DFT results

r²SCAN+rVV10 run on bixbyite-type Al₂O₃ (remark: doubtful: it includes the strain energy of another functional's geometry) finished: formation energy = -3.4 eV per atom [observed: Al2O3 (phase not stated): formation enthalpy -1630 kJ/mol (298 K)]
r2SCAN run on AlB₃N₂P₂ (space group Cm) finished: formation energy = -0.5 eV per atom
BLYP run on BaCaTi₂O₆ (space group Pmm2) (remark: doubtful: it includes the strain energy of another functional's geometry) finished: formation energy = -3.3 eV per atom
r2SCAN run on Cd3In2SiO8 (space group Cm) (remark: doubtful: it includes the strain energy of another functional's geometry) finished: formation energy = -1.6 eV per atom
PBE+D3(BJ) run on zinc-blende GaN (space group F-43m) finished: formation energy = -0.5 eV per atom [observed: GaN (P63mc): formation enthalpy -100 kJ/mol]
PET-OMat-S (machine-learned potential) run on Mn₃Co₆Ga₂Sb (space group P3̄m1) finished: formation energy = -0.2 eV per atom
r2SCAN run on Cd₄Zn₂S₃Se₃ (space group P3m1) finished: formation energy = -0.8 eV per atom
PET-OMat-S (machine-learned potential) run on Cd₂Ge₂SSeTe₂ (space group Pmm2) finished: formation energy = -0.3 eV per atom
SevenNet-l3i5 (machine-learned potential) run on RuCoAl2 (space group Fm-3m) finished: formation energy = -0.7 eV per atom
PBE+D3(BJ) run on ordered ReS₁.₅Se₀.₅ (space group P3m1) finished: formation energy = -0.3 eV per atom
PBE+D3(BJ) run on InGaAlAs₃ (space group Cm) finished: formation energy = -0.3 eV per atom
rev-vdW-DF2 run on Ta₄MoN₄Cl₄ (space group P3m1) finished: formation energy = -0.6 eV per atom
vdW-DF-C09 run on HfPdS₄ (space group P2/m) finished: formation energy = -1.2 eV per atom
PBE+D4 run on Ga8Te2Se3S3 (space group P3m1) (remark: doubtful: it includes the strain energy of another functional's geometry) finished: formation energy = -0.5 eV per atom
PBE run on ordered W₀.₅Mo₀.₅Te₂, isolated sheet finished: formation energy = -0.2 eV per atom
SevenNet-l3i5 (machine-learned potential) run on Ir2GeSi (space group Pmn21) finished: formation energy = -0.5 eV per atom
PBEsol run on LiAlBiNbO₆ (space group Pm) finished: formation energy = -2.4 eV per atom
PET-OMAD-S+D3(BJ) (machine-learned potential) run on NaLiSe2 (space group P3m1) finished: formation energy = -0.8 eV per atom
TPSS run on CsHgSe (space group Cmcm) finished: formation energy = -0.5 eV per atom
WC run on Hg₂TiO₄ (space group I4/mmm) (remark: doubtful: it includes the strain energy of another functional's geometry) finished: formation energy = -1.5 eV per atom
SevenNet-0 (machine-learned potential) run on Si₂TiO₆ (space group P3̄m1) finished: formation energy = -2.1 eV per atom
MACE-MPA-0 (machine-learned potential) run on cubic perovskite AlBiO₃ (space group Pm3̄m) finished: formation energy = -2.2 eV per atom
rev-vdW-DF2 run on Sb2B3N5 (space group Fmm2) finished: formation energy = 0.0 eV per atom
LAK run on Ba₃HfTi₂O₉ (space group Pmm2) (remark: doubtful: it includes the strain energy of another functional's geometry) finished: formation energy = -3.5 eV per atom